- cotunnite HfO2 [Pnma]: QSGW lowest direct quasiparticle bandgap at the QSGW level 6.44 eV [lab value: HfO2 (monoclinic, P21/c): smallest direct gap 5.61 eV (powder, 300 K, diffuse reflectance)]
- osbornite (TiN): PBEsol ⟨γ⟩_Wulff 1.53 J m⁻², equilibrium morphology flatness 1, degree of elongation of the equilibrium particle shape 1, E_f of a 5 nm nanoparticle -1.788 eV atom⁻¹
- RuTh3Te2(021) surface [C2/m, No. 12]: r2SCAN surface energy 0.90 J m⁻²
- Al2BaO4 [P6322, No. 182]: r2SCAN crystallographic density Dx 4.07 g/cm3, E_hull (compound itself excluded from the hull) -20 meV/atom, crystal binding energy relative to isolated atoms 6.26 eV atom⁻¹ [lab value: Al2BaO4 (P63): density 3.99 g/cm³]
- Ti6ON(11-22) surface [P-31c, No. 163]: r2SCAN (remark: on (11−22), with the saddle 0.28 eV below the gas) r2SCAN H2(g) dissociative chemisorption barrier 0 eV
- chalcopyrite ZnSiAs2: r2SCAN+rVV10 average volume per atom 21.2 Å³/atom
- Bi8Pd4Ca3 [Pbam, No. 55]: r2SCAN+rVV10 E_f -0.56 eV atom⁻¹
- In4MgSc3 [P4/mmm, No. 123]: r2SCAN maximum magnetic moment on an individual atom 0.47 μ_B, magnetization 0.00 T, abs(P(EF)) 0.00 %, energy gain of the FM state over the most stable alternative spin configuration -6 meV per magnetic atom
- Cd7GeSi8As4P12 [P1, No. 1], non-spin-polarized: r2SCANh E_f -0.21 eV atom⁻¹
- Ga2Mn5Si(114) surface [I4/mmm, No. 139]: r2SCAN work function φ 4.45 eV
- GaReGe(110) surface [I4mm, No. 107]: r2SCAN surface energy 1.97 J m⁻²
- perovskite NaSbO3 [Pnma]: HSE06 theoretical bandgap energy 3.05 eV [lab value: NaSbO3 (ilmenite, R-3): band gap 3.6 eV]
- Ge2SiSe6 [I-42d, No. 122]: r2SCAN+rVV10 crystallographic density Dx 4.50 g/cm3, E_hull (compound itself excluded from the hull) -1 meV/atom, crystal binding energy relative to isolated atoms 3.61 eV atom⁻¹
- ordered ZnTe0.75S0.25 [Pmm2, No. 25]: r2SCAN+rVV10, without spin-orbit coupling, averaged at 300 K, over all directions direction-averaged hole mass 0.39 m₀
- Ca2PtO4 [Cmmm]: r2SCAN magnetic moment 0.00 μB/atom
- Mg3Pd4Sb [R-3m], (0001) surface: r2SCAN+rVV10 surface energy 1.32 J m⁻²
- orthorhombic Mo3Al2O12: an optimally tuned hybrid (PBE-based) tuned short-range Fock exchange fraction α 25.4 %, Wannier spread Ω of the orbital used for tuning 1.03 Å²
- Y2Ba3O6 [I4/mmm, No. 139]: r2SCAN ε_STH − ε_VBM 1.38 eV, STH binding energy 0.438 eV
- ZrTi2S [Cmcm]: r2SCAN crystallographic density Dx 5.55 g/cm3, E_hull (compound itself excluded from the hull) -41 meV/atom, crystal binding energy relative to isolated atoms 5.46 eV atom⁻¹, DOS(EF) 0.63 per eV per atom
- InSb [P4/nmm, No. 129]: r2SCAN+rVV10 crystallographic density Dx 6.80 g/cm3, E_hull (compound itself excluded from the hull) 174 meV/atom, crystal binding energy relative to isolated atoms 2.75 eV atom⁻¹, DOS(EF) 0.27 per eV per atom [lab value: InSb (F-43m): cohesive energy 2.78 eV per atom (enthalpy of atomisation); InSb (zincblende, F-43m): density 5780 kg/m³ (298 K)]
- Cu2BaGeS4 [P3121, No. 152]: HSE06 average volume per atom 21.9 Å³/atom [lab value: Cu2BaGeS4 (P31): volume 21.65 Å³/atom (diffraction)]
- ordered Zr0.25Ti0.75N [Cmmm, No. 65]: r2SCAN average volume per atom 10.2 Å³/atom
- Nb4AlC2 [P63/mmc]: r2SCAN E_f -0.60 eV atom⁻¹
- FeTaSi [Pnma, No. 62]: r2SCAN E_f -0.53 eV atom⁻¹